Computed values

crystal, symmetry, system, method, result, expt.
ottemannite ditin trisulfide, -, -1% biaxial strain parallel to (001), DFT (LDA), volume per atom 21.9 Å3/atom, unstrained Sn2S3 (Pnma): volume = 23.28 Å³/atom (diffraction)
Co2Rh3, "I4/mmm, tetragonal", -, DFT-PBEsol, cell length a 2.625 angstrom; c lattice constant 17.91 angstrom; density 11.47 g/cm³; mean nearest-neighbour (NN) spacing 2.548 angstrom; mean nearest-neighbour (NN) distance of rhodium for a coordination number of 12 2.607 angstrom, -
GaNiPdBa, "R3m, rhombohedral", -, BEEF-vdW, "near-Fermi-level density of states (DOS, window half-width ≈ 0.2 eV) 0.550 states/eV per atom; average band velocity magnitude at EF 4.322 10⁵ m/s", -
Ba3Sb2O8, R-3m, +2.4% biaxial strain in the (0001) plane, PET-OMat-S (machine-learned potential), strain-induced change in total energy 5.647 meV per atom; mean in-plane stress σ∥ (positive = tensile) 1.965 GPa, -